Calculated properties

## eta-Hf3N2 (space group R-3m), (11-20) face, film 8.0 angstroms in thickness
PET-MAD-S 1.6 (machine-learned potential) results
specific surface energy: 2.57 J m⁻²

## Br2CrGaS2 (space group Pmm2), atomically thin sheet, thickness 1 layer
rev-vdW-DF2 results
highest spin moment of any atom: 2.838 μ_B

## Cu5Ni2 (space group R-3m)
PET-OMat-S (machine-learned potential) results
bulk modulus: 161 GPa

## wurtzite ZnO (space group P63mc), (10-10) surface, 5.6 Å film
PW91 results
valence band maximum below the vacuum level: 5.85 eV
experiment: ionisation energy = 7.82 eV ((10-10) face)

## Pb2SSe (space group R-3m), neutral S on the Pb site (S_Pb), 28-atom simulation cell, with respect to the elemental phases
r2SCAN results
remark: doubtful: it includes the strain energy of another functional's geometry
E_form: 2.73 eV

## MgN2Si, (110)-oriented slab, thickness t ≈ 10 Å (ordered-cell indices), Hg substitution at the outermost Mg sites
PBEsol results
electron affinity χ: 3.55 eV

## K2O3Sn2 (space group R-3m)
LDA results
theoretical density: 4.337 g/cc
mean distance to the closest neighbouring atom: 2.279 Å
a: 5.924 Å
c: 13.74 Å
average distance between K and its 6 nearest neighbours: 2.910 Å
experiment: density = 3.98 g/cm³ (rhombohedral), a = 6.001, c = 14.327 Å (rhombohedral, X-ray diffraction)

## PS3Sn, atomically thin sheet
PBEsol results
electron affinity χ: 4.31 eV

## BaTa2O6 (space group Pbam), (100) surface, 12.2 Å film
PBEsol results
calculated direct band gap: 3.372 eV
experiment: bulk BaTa2O6 (tetragonal, P4/mbm): band gap = 3.8 eV

## CuAl2-type CrSb2, (101) face, film 4.2 angstroms in thickness
PBEsol results
work function Φ: 3.98 eV

## zinc-blende GeSn, (110) face, H-terminated 10.8 Å slab
PBEsol results
electron affinity χ: 3.93 eV

## scheelite-type O4PbW, Cl on the O site (Cl_O), 1 of 16 replaced
PBEsol results
net spin magnetic moment per cell: 1 μ_B

## delta′-NNb (space group P6_3/mmc)
r2SCAN results
electronic density of states near the Fermi level (within about 0.4 eV): 0.185 states/eV per atom

## BiSb (space group P2_1/m)
revPBE+D3(BJ) results
calculated energy of the lowest unoccupied state relative to the highest occupied state: 0.000 eV

## 2H-S2Ta, neutral vacancy on the Ta sublattice (V_Ta), 24-atom supercell
rev-vdW-DF2 results
remark: doubtful
electronic density of states near the Fermi level (within about 0.4 eV): 0.593 states/eV per atom

## Fe3MnNiPt (space group P4mm), (110) face, film 5.4 angstroms in thickness
SevenNet-0 (machine-learned potential) results
specific surface energy: 1.73 J m⁻²

## CdS6Zn5 (space group P3m1), neutral vacancy on the S sublattice (V_S) (site 6 of 6), 36-atom simulation cell, with respect to the elemental phases
PBEsol results
E_form: 3.85 eV

## IrSbTe (space group Pca2_1), (100) face, film 12.8 angstroms in thickness
LDA results
remark: doubtful: it includes the strain energy of another functional's geometry
specific surface energy: 1.28 J m⁻²

## hcp Sc (space group P63/mmc)
PBEsol results
electronic density of states near the Fermi level (within about 0.2 eV): 1.921 states/eV per atom
mean carrier speed at the Fermi energy: 2.434 10⁵ m/s

## Pd3Ni3GeSi2 (space group P3)
PBE results
a: 6.231 Å
c: 3.511 Å

## RuNiSi2 (space group P4/mmm), (110) surface, 8.2 Å film
PBEsol results
electronic density of states near the Fermi level (within about 0.2 eV): 0.555 states/eV per atom

## GaIn5Se4Te2 (space group P3m1), neutral Ga on the Te site (Ga_Te) (site 2 of 2), 36-atom simulation cell, with respect to the elemental phases
PBE+D3 results
remark: doubtful: it includes the strain energy of another functional's geometry
E_form: 1.70 eV

## MgO2 (space group R-3m), (11-20) face, film 7.9 angstroms in thickness
PBE results
electron affinity χ: 2.22 eV

## LiNaNbO6Ta (space group R3)
SevenNet-0 (machine-learned potential) results
volume: 11.8 Å^3/atom